First-principles data

At the DFT-PBE level, CuO (space group P42/mmc) (+1.5% biaxial strain in the (001) plane, other dimensions held) shows a calculated electronic band gap of 0.0 eV.

According to DFT-PBEsol, cubic AlSb (aluminum antimonide) (space group F-43m, no. 216) (-0.8% strain applied along the [110] axis) has a lowest zone-center optical phonon frequency (negative if imaginary) of 311.3 cm⁻¹ and a mean clamped-ion dielectric constant of 11.82. When unstrained AlSb (F-43m) is measured, the electronic permittivity is 10 (300 K).

At the DFT-PBE level, hexagonal Cd3BiPAs2 (space group P-6m2, no. 187) shows an average volume per atom of 31 Å³ per atom.

At the PBE+D3(BJ) level, rhombohedral Mo2PS2 (space group R-3m, no. 166) (under 6 GPa) shows an average volume per atom of 15 Å³ per atom.

According to DFT-PBEsol, Ta2NbSi6 (space group C222) (+1% biaxial strain in the (001) plane) (remark: doubtful: the average over energy may be far from the value at the Fermi level itself, and can even change the other way) has a near-Fermi-level density of states (DOS, window half-width ≈ 0.2 eV) of 0.362 states/eV per atom.

According to MACE-MPA-0 (machine-learned potential), trigonal ordered Ge0.875Sn0.125 (space group P3m1, no. 156) has a ΔH_f of 0.0 eV per atom.

At the DFT-PBEsol level, Ba2LaTaO6 (space group C2/m) shows a Debye temperature Θ_D from the average sound velocity of 329.6 K.

According to DFT (LDA), rhombohedral Cd2AsCl (space group R3m, no. 160) (remark: without LO-TO splitting) has a highest phonon wavenumber at q = 0 (without LO–TO splitting) of 239 cm⁻¹.

According to DFT-PBEsol, trigonal ordered Cd0.5Zn0.5S (space group P3m1, no. 156) has a hole conductivity effective mass (directional harmonic mean) of 0.423 mₑ.

According to DFT-HSE06, TlGaSeTe (space group P-6m2) (-1.5% uniaxial strain along [1-100]) (remark: doubtful: the step to a band edge, which was taken from another method's bands, may not hold here) has a calculated electronic band gap of 0.0 eV.

At the DFT-PBE level, pre-perovskite lead titanate (+2% strain applied along the [001] axis) shows an average transverse strain of -0.884 %.

At the DFT-PBE level, rhombohedral ordered Sc0.5Al0.5N (space group R-3m, no. 166) ((0001) in-plane biaxial strain of +1%) shows an electron band mass of 0.35 mₑ.

At the optB86b-vdW level, tetragonal CdPbO2 (space group P4mm, no. 99) (remark: doubtful: it includes the strain energy of another functional's geometry) shows a ΔH_f of -1.0 eV per atom.

According to PET-MAD-S 1.6 (machine-learned potential), Li2AgSb (space group Cmcm) has an average volume per atom of 21 Å³ per atom. Experimentally, Li2AgSb (F-43m) has a volume of 17.83 Å³/atom (diffraction).

According to DFT-PBEsol, PbZnS2 (space group Cm) (+0.75% biaxial strain in the (010) plane) has a hole conductivity effective mass (directional harmonic mean) of 0.465 mₑ, a strain energy of 0.156 meV atom⁻¹ and an average of the two in-plane principal stresses (tension taken as positive) of 0.479 GPa.

At the DFT-PBEsol level, tetragonal KCdSb (space group P4/nmm, no. 129) ((001) in-plane biaxial strain of -2%) (remark: doubtful: the k-mesh, or the interpolation on it, may be too coarse) shows a lowest zone-center optical phonon frequency (negative if imaginary) of 34.60 cm⁻¹.